Calculated properties

With PET-OMAD-S (machine-learned potential), we obtain for TiNb7N8 in Cmmm an atomic volume of 10 A^3/atom.
Calculations on AuInSTe in R3m (1.5 GPa) with PET-MAD-S 1.6 (machine-learned potential) yield an atomic volume of 27 A^3/atom.
With PBE+U, we obtain for LiMnMo2O8 in C2/c an atomic volume of 11 A^3/atom.
Experimentally, CsPbCl3 (Pm-3m) has a volume of 35.22 Å³/atom (diffraction). With SevenNet-0 (machine-learned potential), we obtain for cubic perovskite caesium lead chloride an atomic volume of 38 A^3/atom.
In the lab, Sn (Fd-3m) shows a volume of 34.19 Å³/atom (diffraction). Calculations on diamond cubic elemental tin with PET-OMat-S (machine-learned potential) yield an atomic volume of 37 A^3/atom.
With PBEsol, we obtain for RhCo in R-3m an atomic volume of 12 A^3/atom.
With CHGNet 0.3.0 (machine-learned potential), we obtain for AlZr2NbO8 in I-4 an atomic volume of 11 A^3/atom.
With SevenNet-l3i5 (machine-learned potential), we obtain for NiPt in P-3m1 an atomic volume of 14 A^3/atom.
Calculations on Na2CuNbO4 in P-6m2 with PBE yield an atomic volume of 14 A^3/atom.
Measurements on unstrained NaOH (P21/m) find a volume of 10.98 Å³/atom (diffraction). With CHGNet 0.3.0 (machine-learned potential), we obtain for monoclinic caustic soda in P21/m (+2.25% isotropic strain within the (010) plane) an atomic volume of 12 A^3/atom.
Calculations on HgZn3Te4 in Cm with PBEsol yield an atomic volume of 29 A^3/atom.
Calculations on Mn3FeNi12 in P4/mmm with LDA yield an atomic volume of 10 A^3/atom.
Calculations on Sc4IrCuZn2 in R-3m with PET-MAD-S 1.6 (machine-learned potential) yield an atomic volume of 18 A^3/atom.
Calculations on Ni2Ge in Pnma with PBE yield an atomic volume of 12 A^3/atom.
With LDA, we obtain for AgPbF6 in P-1 (remark: doubtful: it relaxed to a cell whose proportions differ from the given one's by over 8%) an atomic volume of 14 A^3/atom.
With PBE, we obtain for SrTiRu2Si2 in P4mm an atomic volume of 20 A^3/atom.
With SCAN, we obtain for Sn2GePb in P3m1 an atomic volume of 33 A^3/atom.
With PET-MAD-S 1.6 (machine-learned potential), we obtain for InGa3N4 in Pm an atomic volume of 12 A^3/atom.
With PBEsol, we obtain for KBiTi2O6 in P4/mmm (at 10 GPa) an atomic volume of 11 A^3/atom.
Calculations on HgZnS2 in P3m1 (-2% uniaxial strain along [11-20]) with PBE yield an atomic volume of 23 A^3/atom.
With PBEsol, we obtain for Ga4AsSb3 in R3m an atomic volume of 27 A^3/atom.
With PBEsol, we obtain for Zn8S7Se in P3m1 (20 GPa) an atomic volume of 16 A^3/atom.
When SiC (R3m) is measured, the volume is 10.35 Å³/atom (diffraction). Calculations on SiC in P-6m2 with PET-OMAD-S (machine-learned potential) yield an atomic volume of 9 A^3/atom.
Measurements on CsGaS2 (C2/c) find a volume of 30.83 Å³/atom (diffraction). Calculations on CsGaS2-mC16 in C2/c with RPBE yield an atomic volume of 36 A^3/atom.